DFT results

* Co3Sn2S2 in R-3m: r2SCAN+D3 V/N 15.1 A^3/atom [observed: volume 15.54 Å³/atom (diffraction)]
* honeycomb sodium iridate: MS2 V/N 11.2 A^3/atom
* calcium metaniobate (CaNb2O6) in Pbcn: RPBE V/N 13.5 A^3/atom [observed: volume 12.41 Å³/atom (diffraction)]
* GdIn3 in Pm-3m: vdW-DF2 V/N 28.6 A^3/atom
* ferruccite (NaBF4) in Cmcm: MACE-MPA-0 (a learned potential that was trained on PBE), at its own relaxed structure and not DFT's V/N 12.8 A^3/atom [observed: volume 12.11 Å³/atom (diffraction)]
* sulvanite Cu3VS4 in P-43m: r2SCAN meta-GGA V/N 19.5 A^3/atom [observed: volume 19.59 Å³/atom (diffraction)]
* palladium thiophosphate (Pd3P2S8) in P-3m1: LAK V/N 25.0 A^3/atom [observed: volume 22.54 Å³/atom (diffraction)]
* La5Ge3 in P6_3/mcm: r2SCAN+D4 V/N 30.4 A^3/atom
* zinc-blende silicon carbide: HSE06+D3 V/N 10.1 A^3/atom [observed: volume 10.35 Å³/atom (diffraction)]
* europium manganite (EuMnO3) in Pnma: r2SCAN+D4 V/N 11.2 A^3/atom [observed: volume 11.67 Å³/atom (diffraction)]
* Cs2CdGe3S8 in P2_12_12_1: rVV10 V/N 28.2 A^3/atom [observed: volume 28.32 Å³/atom (293 K, diffraction)]
* tetragonal red lead: revTPSS V/N 18.9 A^3/atom [observed: volume 18.20 Å³/atom (293 K, diffraction)]